compound	symmetry	theory	result	experiment
MgZn3O4	Cm	HSE06	computed direct band gap 3.06 eV; calculated density 4.96 g/cc; formation energy with respect to competing phases 19 meV/atom	MgZn3O4 (alloy, P63mc): band gap = 3.83 eV (film, optical absorption)
BiInO4	No. 65	r²SCANh	computed direct band gap 0.69 eV; calculated density 8.15 g/cc; formation energy with respect to competing phases 31 meV/atom	-
AlSbTeZn	No. 25	HSE06	computed direct band gap 1.54 eV; computed band gap with SOC 1.18 eV	-
CaGeTe2	No. 6	HSE06	computed direct band gap 1.41 eV	-
S3Y2	No. 62	HSE06	computed direct band gap 1.45 eV	S3Y2 (monoclinic, P21/m): band gap = 2.58 eV
Cu3AsS4	I-42m	HSE06	computed direct band gap 1.25 eV; computed band gap with SOC 1.17 eV; calculated density 4.43 g/cc; formation energy with respect to competing phases -31 meV/atom	band gap = 1.2 eV, density = 4.4 g/cm³ (luzonite, specific gravity of mineral)
AsInTeZn	No. 160	HSE06	computed direct band gap 1.02 eV; computed band gap with SOC 0.81 eV	-
O3Sn2	No. 14	HSE06	computed direct band gap 2.65 eV; calculated density 6.18 g/cc; formation energy with respect to competing phases 10 meV/atom	-